* Al2PAs (P3m1): GFN1-xTB (tight binding) bulk modulus 69 GPa
* Sr2TiSnO6 (Fm-3m), on the lattice of Ba2TiSnO6: MACE-MPA-0 (machine-learned potential) bulk modulus 119 GPa
* NaCu2 (Fd-3m), on the lattice of NaPt2: PBEsol bulk modulus 32 GPa
* P2Se3 (R-3m): PBE+D3 bulk modulus 38 GPa
* Al₃SbAs₂ (P3m1, no. 156), lattice parameters set to Ga₃SbAs₂ values: PBEsol bulk modulus 68 GPa
* rock-salt lithium bromide (Fm3̄m, no. 225): PBE bulk modulus 26 GPa [experiment: bulk modulus = 23.8 GPa (NaCl structure, 298 K, adiabatic)]
* Ta₂Si₃C₅ (R3m, no. 160): PET-OMat-S (machine-learned potential) bulk modulus 196 GPa
* NiCdCl₄ (C2/m, no. 12): LDA bulk modulus 36 GPa
* MgNi2Sn (Fm-3m): PET-OMat-S (machine-learned potential) bulk modulus 113 GPa
* InS (P63/mmc): PBE+D3(BJ) bulk modulus 30 GPa
* elemental selenium (P3₁21, no. 152): PBEsol bulk modulus 29 GPa [experiment: bulk modulus = 9.097 GPa]
* zirconium (Fm3̄m, no. 225): PBEsol bulk modulus 96 GPa [experiment: Zr (P63/mmc): bulk modulus = 95.3 GPa (polycrystal, ultrasonic interferometry)]
* Ga₃P₂As (Imm2, no. 44): MACE-MPA-0 (machine-learned potential) bulk modulus 78 GPa
* gold: r2SCAN bulk modulus 154 GPa [experiment: bulk modulus = 167 GPa]
* carbon (Ia3̄, no. 206): r2SCAN bulk modulus 400 GPa [experiment: C (diamond, Fd-3m): bulk modulus = 443 GPa (298 K)]
* Pd₃FeB₄ (Cm, no. 8): MACE-MPA-0 (machine-learned potential) bulk modulus 193 GPa
* wolframite-type scandium orthotantalate (P2/c, no. 13): MACE-MPA-0 (machine-learned potential) bulk modulus 167 GPa
* In₂MgGeO₆ (R3, no. 146): SevenNet-l3i5 (machine-learned potential) bulk modulus 143 GPa
* PtSnS₂Se₂ (Pm, no. 6): SevenNet-l3i5+D3(BJ) (machine-learned potential) bulk modulus 44 GPa
* hafnium metal (Fm3̄m, no. 225): AM05 bulk modulus 114 GPa [experiment: Hf (P63/mmc): bulk modulus = 108 GPa (298 K)]
* GaIn₃P₄ (Amm2, no. 38): PBEsol bulk modulus 70 GPa
* Ge3Hf3N8 (Pm): MACE-MPA-0 (machine-learned potential) bulk modulus 87 GPa
* alpha-titanium (P6₃/mmc, no. 194): spline MEAM (force field) bulk modulus 113 GPa [experiment: bulk modulus = 107.7 GPa (293 K)]
* rock-salt RbF (Fm-3m): r2SCAN bulk modulus 32 GPa [experiment: bulk modulus = 26.2 GPa (rocksalt, 293 K)]